Within Tersoff (force field), orthorhombic ordered Si0.5Ge0.5 (space group Pmma) ([001] axis strained by -2.4%, remaining dimensions unchanged) (remark: without LO-TO splitting) is found to have a highest zone-center phonon of 530 cm⁻¹. In the lab, Si0.5Ge0.5 (diamond-type random alloy, Fd-3m) shows a highest zone-centre phonon of 490 cm⁻¹ (film, 300 K, Raman scattering). Within HSE06@PBE, monoclinic SnGe2O6 (space group C2) (in the unit cell of SnSi2O6) is found to have a calculated band gap of 4.3 eV. Within r²SCAN, monoclinic Sc5InAlN7 (space group Cm) ((001) plane strained biaxially by -2.4%, remaining dimensions unchanged) (remark: doubtful) is found to have an energy relative to the unstrained cell of 23.23 meV/atom. Ga7Sb4As3 (space group R3m) was studied in PET-OMAD-S (machine-learned potential), where its bulk modulus equals 53 GPa. orthorhombic Ti2N2O (space group Cmc2_1) was studied in MACE-MPA-0 (machine-learned potential) (remark: without LO-TO splitting), where its highest zone-center phonon equals 743 cm⁻¹. monoclinic CrMoO6 (space group P2_1/m) was studied in revTPSS, where its electron effective mass equals 1.56 electron masses. Within PBE+D3(BJ), monoclinic FeZnAsCl (space group Cm) (in the unit cell of MnZnAsCl) is found to have a mean distance to the nearest neighbour of 2.409 Å and a mean distance from the Fe site to its 4 nearest neighbours of 2.468 Å. tetragonal Cu2TlTe2 (space group I4/mmm) (at a pressure of 1 GPa) was studied in GGA-PBE, where its change in volume equals -2.911 %. orthorhombic RuGa2 (space group Fddd) (in the unit cell of RuAl2) was studied in r²SCAN, where its shear modulus (Hill average) equals 107.5 GPa, its Young's modulus (Hill average) equals 272.6 GPa, its Poisson's ratio (Hill average) equals 0.268, its longitudinal speed of sound in a polycrystal equals 5.919 km/s and its transverse speed of sound in a polycrystal equals 3.330 km/s. Within GGA-PBE, rhombohedral MnHfO3 (space group R3c) is found to have a magnetic moment of 0.0 μB per atom. rhombohedral PbSnCl4 (space group R-3m) was studied in rev-vdW-DF2, where its shear modulus (Hill average) equals 7.70 GPa, its Young's modulus (Hill average) equals 20.28 GPa, its elastic constant C11 equals 37.98 GPa, its elastic constant C12 equals 17.57 GPa and its elastic constant C13 equals 15.34 GPa. Within revPBE, rhombohedral Lu4IrAuAg2 (space group R-3m) (-2.4% axial strain in the [0001] direction) is found to have a density of states within about 0.2 eV of the Fermi level of 0.594 states/eV per atom, an energy relative to the unstrained cell of 5.265 meV/atom and a uniaxial stress, positive in tension of -3.509 GPa. A sheet of Hf2ZrTiN4Br4 was studied in GGA-PBE (remark: doubtful), where its electron affinity equals 5.0 eV. monoclinic ScCu2InO4 (space group C2/m) was studied in GGA-PBEsol, where its lattice constant a equals 11.59 Å, its lattice constant b equals 3.256 Å, its lattice constant c equals 5.670 Å, its density equals 5.521 g/cm³, its mean distance to the nearest neighbour equals 1.901 Å and its β of the conventional cell equals 99.56 °. monoclinic Mo2Ti2Si3Ge (space group Pm) ((001) plane strained biaxially by -0.5%) was studied in GGA-PBEsol, where its lattice constant a equals 5.083 Å, its lattice constant b equals 2.936 Å, its lattice constant c equals 7.900 Å, its density equals 6.260 g/cm³, its mean distance to the nearest neighbour equals 2.566 Å and its shortest distance from Ge to its first shell of neighbours equals 2.596 Å. monoclinic In5Al3P7As (space group Cm) ((001) plane strained biaxially by +1.5%) was studied in GGA-PBEsol, where its calculated smallest direct gap equals 1.145 eV.